First-principles data

Laves phase U$_{2}$Fe$_{3}$Ge / r²SCAN / shear modulus 27 GPa / Young's modulus 75 GPa
L13 Pt$_{3}$Cu / r²SCAN / shear modulus 88 GPa / Young's modulus 236 GPa
tetragonal Zr$_{2}$Sb$_{2}$H (space group P$\bar{4}$m2, tetragonal) / r2SCAN+rVV10 / net magnetic moment 0.0 μB per atom
hexagonal YNi$_{2}$Al$_{3}$ (space group P6/mmm, hexagonal) / r²SCAN / formation energy -0.7 eV per atom
hexagonal titanium aluminum carbide 312 (Ti$_{3}$AlC$_{2}$) (space group P6$_{3}$/mmc, hexagonal), dilute Si dopant / r²SCAN / heat of solution of Si on C's site 1.82 eV / heat of solution of Si on C's site at saturation 3.27 eV / change of volume by one atom of Si on C's site 12.4 Å³
cubic Y$_{3}$CdO (space group Pm$\bar{3}$m, cubic) / r2SCAN+rVV10 / net magnetic moment 0.0 μB per atom
trigonal Sb$_{3}$Te$_{2}$ (space group P$\bar{3}$m1, trigonal) / r²SCAN / net magnetic moment 0.0 μB per atom
LiAlSe2 (space group Pna21) / r2SCAN+rVV10 / shear modulus 19 GPa / Young's modulus 51 GPa
orthorhombic Y$_{6}$GeS$_{4}$ (space group Cmcm, orthorhombic) / r2SCAN+rVV10 / density 4.91 g/cm³ / energy above competing phases 21 meV/atom / cohesive energy 5.76 eV/atom / states at Fermi level 0.45 per eV per atom
AuCu3-type UGe3 (space group Pm-3m) / r²SCAN / calculated band gap 0.0 eV [experimental value: band gap = 0 eV (a metal, no gap)]
B2DyIr3(10-11) surface (space group P6/mmm) / the study of adsorption in HSE06 (starting from r2SCAN's structures) / adsorption energy of S by HSE06 -2.36 eV
monoclinic Bi$_{2}$AsS$_{2}$ (space group C2/m, monoclinic), neutral vacancy on the S sublattice / r2SCAN+D4 / change of the net moment by a vacancy 0.00 μB
BaHo2FeS5 (space group I4/mcm), (102) surface / r²SCAN / surface energy 0.6 J/m²
cubic Tl$_{4}$Nb$_{4}$O$_{13}$ (space group F$\bar{4}$3m, cubic), neutral vacancy on the O sublattice, O-rich chemical potentials / r²SCAN / formation energy -0.2 eV
orthorhombic ZrRuH$_{3}$ (space group Cmcm, orthorhombic) / r2SCAN+rVV10 / formation energy -0.5 eV per atom
cubic zinc sulfate (ZnSO$_{4}$) (space group F$\bar{4}$3m, cubic) / r2SCAN+U, scaled to measurement / energy of Mn²⁺'s emission from r2SCAN+U 2.71 eV